Task: estimate the WC result for TaW4Ru (P-3m1).
Answer: ΔEf 0.01 eV/atom

Q: What does vdW-DF-C09 give for ZrNiAl (P63/mmc)?
A: The near-Fermi-level density of states (DOS, window half-width ≈ 0.2 eV) is 0.538 states/eV per atom.

Task: estimate the HSE06 result for B2Al4P5As (#156) (+0.75% biaxial strain parallel to (0001)).
Answer: calculated min. direct gap 1.415 eV, strain-induced change in total energy 1.252 meV atom⁻¹ and mean in-plane stress σ∥ (positive = tensile) 1.480 GPa

Task: estimate the r2SCAN+D3(BJ) result for InGa3Te2S2 (#156) (+3.38% [1-100]/[11-20] shear strain).
Answer: min. optical phonon freq. at Γ (imag. as negative) 18.96 cm⁻¹

Q: What does LDA give for Cd2Mg3ZnS6 (#1) (remark: doubtful: it includes the strain energy of another functional's geometry)?
A: The ΔH_mix relative to CdZn2S3 (Cc) and CdMg2S3 (Cc) is 3.842 meV atom⁻¹.

Q: What does HISS give for LaPdCuZn (#160) (-3.6% biaxial strain parallel to (11-20)) (remark: doubtful)?
A: The strain-induced change in total energy is 22.59 meV atom⁻¹.

Q: What does PBEsol give for rutile SnO2 (P42/mnm) (-0.75% biaxial strain in the (100) plane) (remark: without LO-TO splitting)?
A: The ω_max(Γ) is 738 cm⁻¹.
Measurements on unstrained SnO2 (rutile, P42/mnm) find a highest zone-centre phonon of 779.2 cm⁻¹ (powder, Raman).

Task: estimate the PET-OMAD-S (machine-learned potential) result for W2Ru2CN (#44).
Answer: compression modulus 314 GPa

Task: estimate the HSE06 result for Sc2AlN3 (#71).
Answer: calculated energy band gap 1.57 eV

Q: What does MGGAC give for In4AlP4Sb (R3m)?
A: The electron band mass is 0.13 m_0.

Task: estimate the revM11 result for Mg4VSbAs6 (Cm) (on the lattice of Mg4VPAs6) (remark: doubtful).
Answer: calculated min. direct gap 5.590 eV

Task: estimate the r2SCAN result for Al2TeS (R3m) (on the lattice of Ga2TeS) (remark: without LO-TO splitting).
Answer: ω_max(Γ) 326 cm⁻¹

Q: What does SevenNet-0 (machine-learned potential) give for Mg2CoSn (P63/mmc) (-2% uniaxial strain along [11-20]) (remark: without LO-TO splitting)?
A: The ω_max(Γ) is 288 cm⁻¹.

Task: estimate the TPSSh result for Al5P3As2 (Imm2) (at 4 GPa).
Answer: volume per atom 20.6 Å^3/atom

Q: What does MACE-MPA-0 (machine-learned potential) give for Pb5Mg2S5Se2 (R3m)?
A: The compression modulus is 52 GPa.

Q: What does LDA give for CuAuAg4 (#12)?
A: The volume per atom is 15.5 Å^3/atom.